Formula & Space group & Theory & Volume per atom [Å³ per atom] & lab value \\
\hline
Ti$_4$Sb$_7$Se$_{17}$ & P$\bar{1}$ & r2SCAN+D4 & 27 & - \\
Mg$_3$Zn$_{11}$O$_{14}$ & Cm & r2SCAN+rVV10 & 12 & - \\
W2NiPt3 & Pmm2 & r²SCAN & 14 & - \\
thortveitite-type magnesium pyroarsenate & - & HSE & 12 & volume 11.77 Å³/atom (diffraction) \\
Ni7Ga2O10 & P21/m & r2SCAN+U & 10 & - \\
RbV7O16 & P1 & r²SCAN & 14 & - \\
LiMg3InO5 & Cmcm & HSEsol & 10 & - \\
La$_6$CuW$_2$O$_{13}$Cl$_5$ & P$\bar{1}$ & r2SCAN+rVV10 & 15 & - \\
Bi$_4$AlGe$_4$O$_{14}$(AsO$_4$) & P$\bar{1}$ & HSE & 15 & - \\
Sc$_2$WAl$_3$ & P4$_3$32 & r²SCAN & 18 & - \\
HfW$_7$ & Im$\bar{3}$m & GGA-PBEsol & 16 & - \\
Lu$_2$(CN$_2$)$_3$ (lutetium carbodiimide) & R$\bar{3}$c & r²SCAN & 15 & volume 15.13 Å³/atom (293 K, diffraction) \\
Tl$_4$Cu$_5$Sc$_9$S$_{18}$ & P31m & r2SCAN+rVV10 & 22 & - \\
Al$_{7}$Sc$_{2}$NaC$_{7}$ & No. 187 & r²SCAN & 12 & - \\
CsZr$_{27}$Bi$_{18}$N$_{18}$ & P3m1 & r²SCAN & 23 & - \\
CdInAsTe & Pmn2$_1$ & r2SCAN+rVV10 & 31 & - \\
La$_2$Zn$_2$SbAsO$_2$ & R3m & HSE & 21 & - \\
BaSc$_{31}$Se$_{32}$ & P4/mmm & r²SCAN & 21 & - \\
Hf$_3$Rh$_2$Pb$_2$ & I4/mmm & r²SCAN & 21 & - \\
MgZnSn$_2$Sb$_4$ & I$\bar{4}$2m & r2SCAN+rVV10 & 33 & - \\
Zr$_3$Si$_2$AsSe$_3$ & Pmmn & r²SCAN & 19 & - \\
BaFe$_2$Se$_3$ & Pm & r2SCAN+rVV10 & 25 & BaFe2Se3 (Pnma): volume 24.50 Å³/atom (5 K, diffraction) \\
Ag$_3$Ga$_2$Te$_5$ & C2 & r²SCAN & 31 & - \\
RbNbTe$_2$ & P6$_3$/mmc & r2SCAN+rVV10 & 29 & - \\